Crystal, Symmetry, Case, Functional, Calculated band-gap energy [eV], observed
FeRu3Al4, P4/mmm, -, DFT-HSE06, 0.00, -
CsCl-type FeAl, -, -, HISS, 0.00, "band gap 0 eV (metallic, no gap)"
Cs2MoCl4Br2, I4/mmm, -, HISS, 2.28, -
Ga2Te5, I4/m, +2.4% shear strain between [001] and [110], DFT-HSE06, 1.64, "Ga2Te5 (I4/m): smallest direct gap 1.36 eV (film, optical absorption corrected for scattering)"
AuAg2, C2/m, "(001) biaxial strain, ε∥ = -2.25%, ε⊥ = 0", DFT-HSE06, 0.00, -
Y2NiSi, Amm2, on the lattice of Y2IrSi, DFT-HSE06, 0.00, -
ReAlSi, I4mm, -, DFT (LDA), 0.22, -
Ca2ScNbO6, R-3, -, TPSSh, 4.39, -